Task: estimate the SevenNet-0 (machine-learned potential) result for Cd$_{6}$S$_{4}$SeTe (space group P3m1, no. 156).
Answer: volume per atom 28 A^3/atom

Task: estimate the PET-MAD-S 1.6 (machine-learned potential) result for ordered AlSb$_{0.75}$As$_{0.25}$ (space group P-43m, no. 215) (remark: without LO-TO splitting).
Answer: highest optical phonon frequency at Γ 347 cm⁻¹

Task: estimate the LDA result for SnSi$_{2}$Ge$_{3}$ (space group P3m1, no. 156) (under uniaxial strain of +1% in the [0001] direction).
Answer: computed energy band gap 0.0 eV

Q: What does PBE+D2 give for rock-salt ZnO (space group Fm-3m) (remark: doubtful: it includes the strain energy of another functional's geometry)?
A: The ΔH$_{f}$ is -1.4 eV atom⁻¹.
Experiment gives ZnO (P63mc) a formation enthalpy of -348.28 kJ/mol, or -1.8048 eV/atom (298.15 K).

Q: What does GGA-PBE give for body-centered cubic Mo?
A: The DOS within ~0.2 eV of E$_{F}$ is 0.631 states/eV per atom and the average electron speed at the Fermi level is 7.718 10⁵ m/s.

Q: What does LDA give for Au$_{2}$PdSn (space group Fm-3m, no. 225)?
A: The DOS within ~0.2 eV of E$_{F}$ is 0.500 states/eV per atom and the average electron speed at the Fermi level is 6.914 10⁵ m/s.

Task: estimate the SCAN result for TiNb$_{2}$N$_{3}$ (space group P-3m1, no. 164).
Answer: DOS within ~0.4 eV of E$_{F}$ 0.443 states/eV per atom

Q: What does LDA give for cubic perovskite TlGeI$_{3}$ (remark: without LO-TO splitting)?
A: The highest optical phonon frequency at Γ is 112 cm⁻¹.

Task: estimate the MACE-MPA-0 (machine-learned potential) result for Hg$_{3}$P$_{2}$ (space group Pn-3m, no. 224).
Answer: shear modulus (VRH average) 12.39 GPa, modulus of elasticity (Hill average) 34.27 GPa, elastic constant C$_{11}$ 65.98 GPa, elastic constant C$_{12}$ 40.04 GPa, elastic constant C$_{44}$ 12.02 GPa and polycrystalline Poisson's ratio ν (Hill average) 0.383

Q: What does PW91 give for zinc-blende ZnS (space group F-43m)?
A: The volume per atom is 20 A^3/atom.
As measured, it has a volume of 19.84 Å³/atom (diffraction).

Q: What does GGA-PBE give for WP$_{2}$ (space group Cmc2$_{1}$, no. 36) (under uniaxial strain of -2% in the [010] direction)?
A: The volume per atom is 15 A^3/atom.
Measurements on unstrained WP2 (Cmc21) find a volume of 14.64 Å³/atom (diffraction).

Task: estimate the GGA-PBEsol result for GeSi5N8 (space group I-4) (remark: doubtful: it includes the strain energy of another functional's geometry).
Answer: ΔH$_{f}$ -1.0 eV atom⁻¹

Task: estimate the PBE+D3 result for β-quartz GeO$_{2}$ (space group P6$_{2}$22, no. 180).
Answer: computed energy band gap 2.9 eV
Experimentally, GeO2 (amorphous) has an optical gap of 5.6 eV (absorption edge, fused glass).

Task: estimate the PBEsol+D3(BJ) result for Al$_{2}$O$_{3}$ (space group R3m, no. 160).
Answer: volume per atom 9 A^3/atom
In experiments on Al2O3 (R-3c), the volume is 8.50 Å³/atom (diffraction).

Task: estimate the GGA-PBE result for nitratine (NaNO$_{3}$) (space group R-3c, no. 167) (+0.75% equibiaxial strain in (0001)).
Answer: energy relative to the unstrained structure 0.090 meV atom⁻¹ and mean biaxial stress (tension positive) 0.430 GPa

Task: estimate the PBE0@PBE result for cubic Na$_{2}$S (+0.5% equibiaxial strain in (001)).
Answer: computed min. direct gap 4.050 eV

Q: What does GGA-PBEsol give for CrTiCN (space group Cm)?
A: The ΔH$_{f}$ is -0.9 eV atom⁻¹.

Task: estimate the HSEsol result for Sn5SiGe6 (space group P31m) (+2% biaxial strain in the (0001) plane) (remark: doubtful: the step to a band edge, which was taken from another method's bands, may not hold here).
Answer: computed energy band gap 0.0 eV

Q: What does GGA-PBEsol give for ordered Cs$_{0.5}$K$_{0.5}$Cl (space group Cmcm, no. 63) (fixed CsAgCl$_{2}$ cell)?
A: The static dielectric constant is 6.

Task: estimate the PW91 result for LaAl2 (space group Fd-3m) (on the lattice of ScAl2).
Answer: computed energy band gap 0.0 eV

Task: estimate the GW (G₀W₀@PBE) result for cubic LaOF (space group F-43m, no. 216).
Answer: computed energy band gap 7.3 eV

Task: estimate the rev-vdW-DF2 result for MnBr$_{2}$ (space group C2/m, no. 12).
Answer: volume per atom 26 A^3/atom

Q: What does LDA give for Fe$_{7}$Ni (space group C2/m, no. 12) (+1% equibiaxial strain in (001))?
A: The longest center-to-vertex distance in the Ni coordination polyhedron is 2.422 Å and the out-of-plane strain ε$_{⊥}$ for the (001) orientation is -0.587 %.

Task: estimate the GGA-PBEsol result for a two-dimensional crystal of BiSbS$_{3}$.
Answer: mean distance to the closest neighbouring atom 2.657 Å, thickness between the outermost atoms 6.534 Å, a-axis lattice constant 3.920 Å, lattice parameter b 6.866 Å and mean first-shell distance at the S site 2.805 Å

Q: What does PBE+D4 give for wurtzite GaP (space group P6$_{3}$mc, no. 186)?
A: The volume per atom is 20 A^3/atom.
As measured, GaP (F-43m) has a volume of 20.24 Å³/atom (diffraction).

Task: estimate the GGA-PBEsol result for ordered Zr$_{0.5}$Ti$_{0.5}$O$_{2}$ (space group Pmma, no. 51) (-3% equibiaxial strain in (001)).
Answer: volume per atom 13 A^3/atom

Task: estimate the TPSS result for Ba$_{2}$TiRuO$_{6}$ (space group Fm-3m, no. 225).
Answer: computed energy band gap 0.0 eV

Q: What does GGA-PBE give for Heusler Ni$_{2}$CuSn?
A: The DOS within ~0.4 eV of E$_{F}$ is 0.578 states/eV per atom.

Q: What does GGA-PBE give for Ga$_{5}$AlP$_{6}$ (space group Cm, no. 8) (+2% biaxial (001) strain at constant perpendicular cell length)?
A: The computed energy band gap is 1.4 eV.

Q: What does GGA-PBE give for TiO$_{2}$ (space group Pnma, no. 62) (-1% equibiaxial strain in (010))?
A: The volume per atom is 17 A^3/atom.
Experiment gives unstrained TiO2 (P42/mnm) a volume of 10.40 Å³/atom (diffraction).

Q: What does GGA-PBEsol give for InGaAlSb$_{3}$ (space group Imm2, no. 44) (+1% equibiaxial strain in (100))?
A: The energy relative to the unstrained structure is 1.896 meV atom⁻¹ and the mean biaxial stress (tension positive) is 0.979 GPa.

Task: estimate the GGA-PBEsol result for SiC (space group P-6m2).
Answer: ΔH$_{f}$ 1.0 eV atom⁻¹
Experimentally, SiC (F-43m) has a formation enthalpy of -73.1 kJ/mol, or -0.379 eV per atom (give or take 0.033, at 298 K).